Co₃InAl₂ (space group P4/mmm, tetragonal) by r2SCAN => N(E) within ~0.2 eV of E_F 0.453 states/eV per atom
wurtzite ZnSe (space group P63mc), -1% biaxial strain in the (11-20) plane by Stillinger-Weber (force field) => average volume per atom 22.5 Å3/atom; vs measured: unstrained ZnSe (P63mc): volume 22.39 Å³/atom (diffraction)
B₃As₂Sb (space group I4̄m2, tetragonal), +6.75% shear strain between [001] and [110] by PBEsol => calculated energy band gap 0.17 eV
WRuCo₂ (space group P4/mmm, tetragonal) by HSE06 => B_0 325 GPa
CoNiGa₂ (space group P4/mmm, tetragonal) by HSE06 (remark: without LO-TO splitting) => highest Γ-point phonon frequency 254 cm⁻¹
CsRb2KS2 (space group P-4m2), +3.6% uniaxial strain along [100] by PBEsol+D3(BJ) => elastic strain energy 2.706 meV atom⁻¹, uniaxial tensile stress (negative in compression) 0.685 GPa
AuAlSe₂ (space group R3̄m, rhombohedral) by PET-OMat-S (machine-learned potential) => lowest optical phonon frequency at Γ (imaginary shown as negative) 54.14 cm⁻¹
Mg₄HgZnO₆ (space group P3̄m1, trigonal) by r2SCAN => harmonic average of the effective mass of holes over crystal directions 1.288 m₀, median optical transition energy 8.408 eV
La₃In₂Ga (space group P3̄m1, trigonal) by LDA (remark: doubtful: it includes the strain energy of another functional's geometry) => ΔE_f -0.49 eV per atom
CSe (space group Pnma) by rVV10 => calculated minimum direct band gap 2.139 eV
YPdAl2 (space group Cmcm) by PBEsol => average volume per atom 18.6 Å3/atom
zinc-blende CdSe, +2.4% biaxial strain in the (110) plane, other dimensions held by SCAN+rVV10 => elastic strain energy 10.51 meV atom⁻¹, direction-averaged in-plane stress σ_ip (positive for tension) 2.779 GPa
Hf₃TiC₂N₂ (space group P4/mmm, tetragonal) by PBEsol => resistivity ρ at 300 K 16.7 μΩ cm
epsilon-Ti2N (space group P42/mnm), -3% biaxial strain in the (110) plane, other dimensions held by GFN1-xTB (tight binding) (remark: without LO-TO splitting) => highest Γ-point phonon frequency 440 cm⁻¹
PdSb2 (space group Pnnm) by PET-OMAD-S (machine-learned potential) => average volume per atom 23.4 Å3/atom; vs measured: PdSb2 (Pa-3): volume 22.51 Å³/atom (diffraction)
bct In, +3% biaxial strain in the (100) plane by rev-vdW-DF2 (remark: doubtful) => elastic strain energy 9.023 meV atom⁻¹
TaNbO2Br4I2 (space group Cm), +0.8% uniaxial strain along [001] by r2SCAN+D3(BJ) => average volume per atom 28.2 Å3/atom
Mg₃Hf₂ZrPd₆ (space group Immm, orthorhombic) by PBEsol (remark: without LO-TO splitting) => highest Γ-point phonon frequency 274 cm⁻¹
InAl₃P₃Sb (space group R3m, rhombohedral) by r2SCAN+D4+SOC => calculated minimum direct band gap 0.933 eV
TaSnSe₂ (space group P6̄m2, hexagonal), -2.25% uniaxial strain along [1-100] by PBEsol => lowest optical phonon frequency at Γ (imaginary shown as negative) 28.99 cm⁻¹
SrMg₂In₂ (space group I4/mmm, tetragonal) by PBEsol => ΔE_f -0.20 eV per atom
CaAg3Ga2 (space group Cmmm), +2% biaxial strain in the (001) plane by r2SCAN-L => N(E) within ~0.2 eV of E_F 0.362 states/eV per atom, direction-averaged in-plane stress σ_ip (positive for tension) 2.208 GPa
L12 VRh₃, +2.4% uniaxial strain along [001], other dimensions held by PBEsol => N(E) within ~0.2 eV of E_F 0.615 states/eV per atom, mean Fermi speed 4.724 10⁵ m/s, elastic strain energy 10.38 meV atom⁻¹, uniaxial tensile stress (negative in compression) 10.29 GPa
Si₅CGe₄ (space group I4̄m2, tetragonal), +3.6% shear strain between [110] and [001] by PBEsol (remark: without LO-TO splitting) => highest Γ-point phonon frequency 518 cm⁻¹